DFT results

CoMnFe2O6 (cobalt manganese iron oxide) (Ibca, No. 73) by r2SCAN+U -> E_f -1.64 eV atom⁻¹
TiRh3 (P63/mmc) by DFT-PBE -> E_f -0.61 eV atom⁻¹
lanthanum orthoferrite (LaFeO3) by DFT-r2SCAN -> E_f -2.79 eV atom⁻¹ [experiment: formation enthalpy -1374 kJ/mol (298 K)]
SrAgGe (strontium silver germanide) (P-6m2, No. 187) by DFT-r2SCAN -> E_f -0.47 eV atom⁻¹
BaCoSi2O6 (Cmme, No. 67) by r2SCAN+U -> E_f -2.82 eV atom⁻¹
Ni2Ga2Sn intermetallic (P-3m1, No. 164) by DFT-PBE -> E_f -0.25 eV atom⁻¹
BeSiF6 (R-3, No. 148) by DFT-r2SCAN -> E_f -3.33 eV atom⁻¹
LuAuIn intermetallic (P-62m, No. 189), spin-restricted by DFT-r2SCAN -> E_f -0.80 eV atom⁻¹
SrLa3Bi3Te (strontium lanthanum bismuth telluride) (P4/mmm, No. 123) by DFT-r2SCAN -> E_f -1.48 eV atom⁻¹
HfIr intermetallic (Cmcm, No. 63) by DFT-r2SCAN -> E_f -1.05 eV atom⁻¹ [experiment: HfIr (phase not stated): formation enthalpy -196.1 kJ/mol (crystal structure not reported)]
AgBiOSe (P4/nmm, No. 129) by r2SCAN+rVV10 -> E_f -0.75 eV atom⁻¹
Li13Cr5O18 (C2/c) by r2SCAN+U+rVV10 -> E_f -2.15 eV atom⁻¹
lithium magnesium orthosilicate (Pc, No. 7) by DFT-PBEsol -> E_f -2.65 eV atom⁻¹
Ca2FeTaO6 (P21/m) by r2SCAN+U -> E_f -3.00 eV atom⁻¹
Ba2ZnS3 (C2/m) by DFT-r2SCAN -> E_f -1.88 eV atom⁻¹
CoCr2O5 (cobalt chromium oxide) (C2/c, No. 15) by DFT-PBE -> E_f -1.63 eV atom⁻¹
Mn2BiSb (manganese bismuth antimonide) (P-6m2, No. 187) by DFT-r2SCAN -> E_f -0.14 eV atom⁻¹
ThSnI (thorium tin iodide) (P4/nmm, No. 129) by DFT-r2SCAN -> E_f -0.73 eV atom⁻¹
β-arsenic telluride (R-3m, No. 166) by DFT-PBE -> E_f 0.00 eV atom⁻¹ [experiment: As2Te3 (monoclinic, C2/m): formation enthalpy -37.7 kJ/mol (298.15 K)]
Li2NiCoO4 (lithium nickel cobalt oxide) (P-1, No. 2) by DFT-r2SCAN -> E_f -1.58 eV atom⁻¹
Gd2MgSi2 (P4/mbm) by DFT-r2SCAN -> E_f -0.74 eV atom⁻¹
Mo6Sb11Te3 (Imm2, No. 44) by DFT-PBE -> E_f -0.09 eV atom⁻¹
CaGeF6 (R-3, No. 148), spin-restricted by DFT-r2SCAN -> E_f -3.30 eV atom⁻¹
Cu6CoO8 (copper cobalt oxide) (Fm-3m, No. 225) by DFT-r2SCAN -> E_f -0.77 eV atom⁻¹